Computed values

hexagonal Hf3Ti2Ga3 intermetallic (#193) (-0.8% equibiaxial strain in (0001)) was studied in PET-OMat-S (machine-learned potential), where its strain energy per atom equals 2.239 meV per atom and its average in-plane stress (σxx + σyy)/2 (tensile > 0) equals -2.488 GPa.

rhombohedral zirconium hafnium oxide Zr4HfO10 (#166) was studied in SevenNet-l3i5 (machine-learned potential), where its min. optical phonon freq. at Γ (imag. as negative) equals 68.50 1/cm.

IrAl (Pm-3m) (on the lattice of FeAl) was studied in vdW-DF-cx (remark: without LO-TO splitting), where its highest optical phonon frequency at Γ equals 396 1/cm.

Within PET-MAD-S 1.6 (machine-learned potential), orthorhombic NbW2Mo2 intermetallic (#69) (+1% equibiaxial strain in (100)) is found to have a strain energy per atom of 3.358 meV per atom and an average in-plane stress (σxx + σyy)/2 (tensile > 0) of 3.307 GPa.

Within HSE06@PBE, trigonal ZrSnS3Se (#156) ((0001)-plane biaxial strain: +1.5%, cell clamped out of plane) is found to have a calculated energy band gap of 1.4 eV.

Within GGA-PBE, cubic Hf3GeO8 (#215) is found to have an electron band mass of 1.45 mₑ.

Within PET-OMAD-S (machine-learned potential), fcc ruthenium is found to have a shear modulus (VRH average) of 204.7 GPa, a VRH-averaged elastic modulus E of 508.0 GPa, an energy relative to hcp of 117.8 meV per atom, a Poisson's ratio νH in the Hill approximation of 0.241, a longitudinal sound velocity vl (polycrystalline) of 6.913 km/s and a vt (polycrystal) of 4.038 km/s. When Ru (P63/mmc) is measured, the shear modulus is 175 GPa (298 K). When Ru (hcp, P63/mmc) is measured, the Young's modulus is 422 GPa, the Poisson's ratio is 0.25, the longitudinal speed of sound is 6530 m/s (293 K) and the transverse speed of sound is 3740 m/s.

Within GGA-PBEsol, orthorhombic CoPt2Ni intermetallic (#47) (-1.5% equibiaxial strain in (100)) is found to have a N(E) within ~0.2 eV of EF of 1.202 states/eV per atom, an average Fermi velocity of 3.122 10⁵ m/s, a spin polarization around the Fermi energy of -42.83 %, a max. atomic spin moment ms of 1.851 μB, a strain energy per atom of 8.900 meV per atom and an average in-plane stress (σxx + σyy)/2 (tensile > 0) of -7.301 GPa.

tetragonal Mn3Co3In2 intermetallic (#115) was studied in PET-OMat-S (machine-learned potential), where its heat of formation equals 0.2 eV atom⁻¹.

Within GGA-PBEsol, trigonal titanium niobium molybdenum nitride TiNb2MoN4 (#156) (+1% equibiaxial strain in (11-20)) is found to have a N(E) within ~0.2 eV of EF of 0.371 states/eV per atom, a strain energy per atom of 4.650 meV per atom and an average in-plane stress (σxx + σyy)/2 (tensile > 0) of 7.023 GPa.

orthorhombic ZrSiGe2 (#38) was studied in GGA-PBE, where its min. optical phonon freq. at Γ (imag. as negative) equals 68.78 1/cm.

Within r²SCAN, rhombohedral CrFePt2Cd2 intermetallic (#160) (remark: not the ground state) is found to have a N(E) within ~0.2 eV of EF of 0.552 states/eV per atom, a spin polarization around the Fermi energy of -1.65 % and a max. atomic spin moment ms of 3.618 μB.

ScAl3C3 (P63/mmc) (-1% uniaxial strain along [0001]) was studied in r²SCAN, where its min. optical phonon freq. at Γ (imag. as negative) equals 51.74 1/cm.

GaAlSb2 (R3m) (at 3 GPa) was studied in PBE0@PBE, where its calculated minimum vertical band gap equals 1.744 eV.

Within HSE06@PBE, monoclinic aluminum gallium oxide Al3GaO6 (#8) (+3% equibiaxial strain in (010)) is found to have a calculated minimum vertical band gap of 5.286 eV. As measured, Al3GaO6 (alloy, R-3c) has a band gap of 7.88 eV (film, XPS energy-loss onset).

rhombohedral AgNiAsBr (#160) (under an applied pressure of 6 GPa) was studied in GGA-PBE, where its cell parameter a equals 3.426 Å, its lattice parameter c equals 21.93 Å, its density equals 7.180 g cm⁻³, its mean nearest-neighbour distance equals 2.463 Å, its minimum first-shell distance around Ni equals 2.359 Å and its distance from Ni to its farthest first-shell neighbor equals 2.527 Å.